When Sm4GaSbS9 [Aea2] is calculated with PBEsol, the average volume per atom is 22.1 Å³ per atom. When it is measured, the volume is 22.52 Å³/atom (293 K, diffraction).

When Cs2AgBiBr6 [Fm-3m, No. 225] is calculated with r2SCAN, the average volume per atom is 36.5 Å³ per atom.

When kyawthuite (BiSbO4) is calculated with vdW-DF3-opt2, the average volume per atom is 13.2 Å³ per atom. In experiments on it, the volume is 12.86 Å³/atom (293 K, diffraction).

When Bi2ZnB2O7 [Pba2] is calculated with AM05, the average volume per atom is 12.2 Å³ per atom. When it is measured, the volume is 12.13 Å³/atom (293 K, diffraction).

We ran B3LYP on rock-salt TiN [Fm-3m] and found that its average volume per atom is 9.6 Å³ per atom. Experiment gives it a volume of 9.49 Å³/atom (diffraction).

We ran HSEsol on NaSc(SeO3)2 [Pnma, No. 62] and found that its average volume per atom is 14.0 Å³ per atom. Experiment gives it a volume of 14.24 Å³/atom (298 K, diffraction).

When Ba3Tb2P4S16 [Pbcn, No. 60] is calculated with BEEF-vdW, the average volume per atom is 26.3 Å³ per atom. As measured, it has a volume of 24.74 Å³/atom (293 K, diffraction).

We ran PBEsol, at 300 K with vibrations, on the crystal relaxed again in that on EuIrGe3 [I4mm, No. 107] and found that its average volume per atom is 19.4 Å³ per atom.

When B2 NiAl [Pm-3m, No. 221] is calculated with r2SCAN, the average volume per atom is 11.7 Å³ per atom. When it is measured, the volume is 11.96 Å³/atom (diffraction).

We ran PBE on cotunnite-type PbBr2 [Pnma] and found that its average volume per atom is 42.5 Å³ per atom. Measurements on it find a volume of 30.34 Å³/atom (diffraction).

We ran vdW-DF3-opt2 on Tl2TeBr6 [P4/mnc] and found that its average volume per atom is 32.4 Å³ per atom. In experiments on Tl2TeBr6 (P4/mnc), the volume is 33.10 Å³/atom (diffraction).

We ran PET-OMATPES (a learned potential that was trained on r²SCAN), at its own relaxed structure and not DFT's on Th3N4 [R-3m, No. 166] and found that its average volume per atom is 17.0 Å³ per atom. When it is measured, the volume is 16.96 Å³/atom (diffraction).